Computed values

Compound	Symmetry	Case	Functional	Magnetization M [Bohr magnetons per atom]	experimental value
Co$_{2}$PtPd	#47	-	PBE	1.1	-
Re$_{2}$FeCu	#25	-	PBE	0.4	-
Fe3Ni3AlSb	Amm2	+0.75% biaxial strain in the (001) plane	PBEsol	0.8	-
Ta$_{3}$NbCo$_{8}$	#160	under biaxial strain of -1.5% in the (0001) plane	PBE	0.2	-
NaCr$_{6}$Ag$_{2}$O$_{12}$	#147	-	r2SCAN	0.7	-
KV2InF10	Pmma	-	r2SCAN	0.0	-
CoMnP	#189	under uniaxial strain of +1.5% in the [1$\bar{1}$00] direction	PBEsol	1.0	unstrained CoMnP (Pnma): saturation moment per atom = 1.01 μB (powder, magnetization)
Zn$_{2}$MnGe$_{2}$	#44	-	PBEsol	0.6	-